compound, symmetry, system, method, result, expt.
cubic SrHfO3, Pm-3m, -, GGA-PBEsol, G_Hill 105.7 GPa; E_Hill 264.1 GPa; C11 375.4 GPa; C12 76.32 GPa; C44 83.49 GPa, "SrHfO3 (orthorhombic perovskite, Pnma): shear modulus = 87.9 GPa (ceramic, 298 K, 91% dense, ultrasonic pulse-echo), Young's modulus = 220 GPa (ceramic, 298 K, 91% dense, ultrasonic pulse-echo)"
IrSb3 skutterudite, -, lattice parameters set to CoSb3 values, GGA-PBE, G_Hill 68.23 GPa; E_Hill 177.8 GPa; C11 269.4 GPa; C12 90.76 GPa; C44 56.92 GPa, -
ordered ScIn0.5Ga0.5O3, "Cm, No. 8", -, SevenNet-0 (machine-learned potential), G_Hill 44.18 GPa; E_Hill 118.8 GPa; VRH Poisson's ratio 0.345; longitudinal sound speed in the polycrystalline material 6.310 km s⁻¹; aggregate shear-wave velocity V_S 3.068 km s⁻¹; elastic Debye temperature θ_D 435.3 K, -
InB3O6, "C2, No. 5", -, MACE-MPA-0 (machine-learned potential), G_Hill 17.49 GPa; E_Hill 49.16 GPa, -
Co4PtGe, P-6m2, -, MACE-MPA-0 (machine-learned potential), G_Hill 50.04 GPa; E_Hill 139.0 GPa; C11 317.3 GPa; C12 210.6 GPa; C13 115.7 GPa; C33 367.5 GPa, -
Ta4TiN5, "P-6m2, No. 187", -, PET-OMat-S (machine-learned potential), G_Hill 208.2 GPa; E_Hill 513.2 GPa; C11 609.3 GPa; C12 176.9 GPa; C13 143.8 GPa; C33 736.7 GPa, -
ordered CdS0.5Se0.5, "R-3m, No. 166", -, GGA-PBE, G_Hill 30.19 GPa; E_Hill 78.66 GPa; C11 105.1 GPa; C12 47.01 GPa; C13 47.20 GPa; C33 104.7 GPa, -
zinc-blende GaN, F-43m, -, DFT-LDA, G_Hill 111.9 GPa; E_Hill 283.4 GPa, "GaN (F-43m): Young's modulus = 293 GPa (film, Berkovich nanoindentation); GaN (P63mc): shear modulus = 118 GPa"
CsHgF3, "Pm-3m, No. 221", lattice parameters set to CsPbF3 values, PET-MAD-S 1.6 (machine-learned potential), G_Hill 12.83 GPa; E_Hill 32.23 GPa; C11 35.81 GPa; C12 15.17 GPa; C44 14.83 GPa; VRH Poisson's ratio 0.256, -
GeSb2S4, "R-3m, No. 166", -, SevenNet-l3i5 (machine-learned potential), G_Hill 10.77 GPa; E_Hill 28.58 GPa; C11 83.49 GPa; C12 40.70 GPa; C13 8.90 GPa; C33 23.85 GPa, -
Ag3BrI2, P-3m1, -, GGA-PBE, G_Hill 9.54 GPa; E_Hill 26.30 GPa; C11 49.03 GPa; C12 30.03 GPa; C13 29.62 GPa, -
BaSn2Bi2, "P-3m1, No. 164", -, PET-OMat-S (machine-learned potential), G_Hill 4.48 GPa; E_Hill 12.67 GPa; C11 38.76 GPa; C12 36.15 GPa; C13 15.54 GPa; C33 25.76 GPa, -
LaBi2O4Cl, "P4/mmm, No. 123", lattice parameters set to YBi2O4Cl values, MACE-MPA-0 (machine-learned potential), G_Hill 24.72 GPa; E_Hill 67.81 GPa; C11 174.6 GPa; C12 108.0 GPa; C13 49.81 GPa; C33 95.45 GPa, -
Nb2TaCo3, "Cm, No. 8", -, PET-OMat-S (machine-learned potential), G_Hill 33.44 GPa; E_Hill 94.65 GPa; VRH Poisson's ratio 0.415; longitudinal sound speed in the polycrystalline material 4.703 km s⁻¹; aggregate shear-wave velocity V_S 1.790 km s⁻¹; elastic Debye temperature θ_D 248.4 K, -
SiPdGe, "P31m, No. 157", -, PET-OMAD-S (machine-learned potential), G_Hill 37.89 GPa; E_Hill 101.9 GPa; VRH Poisson's ratio 0.345; longitudinal sound speed in the polycrystalline material 4.731 km s⁻¹; aggregate shear-wave velocity V_S 2.303 km s⁻¹; elastic Debye temperature θ_D 305.4 K, -
Fe2PdNi, P4/mmm, -, EAM (force field), G_Hill 46.81 GPa; E_Hill 127.0 GPa; C11 173.5 GPa; C12 133.7 GPa; C13 133.0 GPa; C33 180.6 GPa, -
IrCuAl, F-43m, -, PET-OMat-S (machine-learned potential), G_Hill 3.25 GPa; E_Hill 9.68 GPa; C11 161.7 GPa; C12 158.2 GPa; C44 4.95 GPa; VRH Poisson's ratio 0.490, -
Fe2Pt3CoNi2, "Pmm2, No. 25", -, SevenNet-0 (machine-learned potential), G_Hill 49.96 GPa; E_Hill 135.5 GPa; VRH Poisson's ratio 0.356; longitudinal sound speed in the polycrystalline material 4.001 km s⁻¹; aggregate shear-wave velocity V_S 1.893 km s⁻¹; elastic Debye temperature θ_D 269.7 K, -
HfMoO4, "Pc, No. 7", -, MACE-MPA-0 (machine-learned potential), G_Hill 81.00 GPa; E_Hill 215.5 GPa; VRH Poisson's ratio 0.331; longitudinal sound speed in the polycrystalline material 6.306 km s⁻¹; aggregate shear-wave velocity V_S 3.173 km s⁻¹; elastic Debye temperature θ_D 467.4 K, -
Ta2Br, "C2/m, No. 12", -, PET-MAD-S 1.6 (machine-learned potential), G_Hill 61.78 GPa; E_Hill 160.8 GPa; VRH Poisson's ratio 0.302; longitudinal sound speed in the polycrystalline material 4.083 km s⁻¹; aggregate shear-wave velocity V_S 2.176 km s⁻¹; elastic Debye temperature θ_D 272.5 K, -
YPb3, "Pm-3m, No. 221", -, MACE-MPA-0 (machine-learned potential), G_Hill 12.44 GPa; E_Hill 34.36 GPa; C11 58.16 GPa; C12 43.27 GPa; C44 17.55 GPa; VRH Poisson's ratio 0.381, -
spinel Sn3N4, Fd-3m, -, MACE-MPA-0 (machine-learned potential), G_Hill 78.67 GPa; E_Hill 203.3 GPa; C11 235.1 GPa; C12 126.8 GPa; C44 101.0 GPa; VRH Poisson's ratio 0.292, "shear modulus = 64 GPa (γ, spinel, nanoindentation)"
W3Co3SnGeSi2, "Pm, No. 6", -, PET-OMat-S (machine-learned potential), G_Hill 51.53 GPa; E_Hill 141.4 GPa; VRH Poisson's ratio 0.372; longitudinal sound speed in the polycrystalline material 4.803 km s⁻¹; aggregate shear-wave velocity V_S 2.169 km s⁻¹; elastic Debye temperature θ_D 296.6 K, -
cinnabar HgTe, "P3_121, No. 152", -, SevenNet-0 (machine-learned potential), G_Hill 7.60 GPa; E_Hill 20.54 GPa; C11 29.13 GPa; C12 15.04 GPa; C13 20.97 GPa; C33 43.69 GPa, "HgTe (F-43m): shear modulus = 14.7 GPa, Young's modulus = 39.4 GPa (290 K, Hill average from single-crystal stiffnesses)"